Simulation summary

Compound & Space group & Case & lab value & Theory & Result \\
\hline
cuprous oxide & P4$_2$/nnm & zinc on the copper site, -1.5% (001) epitaxial strain, dopant fraction 1/16 & - & PBEsol & lattice parameter along the a axis 4.170 Å; c-axis lattice parameter 4.384 Å; average nearest-neighbor distance at the 2-coordinate dopant site 1.936 Å; lattice volume change on a per-atom basis 1.399 % \\
ordered Mg$_{0.25}$Zn$_{0.75}$Te & Amm2 & antimony on the tellurium site (next to 1 Mg and 3 Zn), doped with 12.5% antimony and biaxially strained by -0.75% in the (001) plane & undoped Mg0.25Zn0.75Te (alloy, F-43m): band gap = 2.4 eV (UV-vis-NIR transmittance) & PBEsol & computed largest gap near E$_F$ 0.882 eV; computed energy gap between occupied and unoccupied states 0.000 eV \\
C$_4$Si & R$\bar{3}$m & neutral carbon vacancy (site 4 of 4), 70-atom simulation cell, C-rich chemical potentials & - & r2SCAN+rVV10 & formation energy E$_f$ 4.08 eV \\
delta′-niobium nitride & - & (10$\bar{1}$0) face, 10.3 Å slab & - & PBE & nearest-neighbor distance averaged over all atoms 2.165 Å; height difference between the highest and lowest nuclei in the film 9.065 Å; smallest interatomic separation 2.129 Å \\
zincblende zinc sulfide & F$\bar{4}$3m & (110) face, 9.5 Å slab & electron affinity = 3.8 eV ((110) face, photoemission ionisation energy minus band gap) & r2SCAN & electron affinity 3.34 eV \\
NiCoPd & P3m1 & - & - & EAM (force field) & cell volume per atom 12.6 Å³/atom \\
Al$_3$Ga$_2$InAs$_2$P$_4$ & Cm & - & - & PBE0@PBE & computed band gap 2.71 eV \\
ordered Zr$_{0.5}$Ti$_{0.5}$O$_2$ & P2/c & (010) face, 11.0 Å slab & - & PBE & IP 5.57 eV \\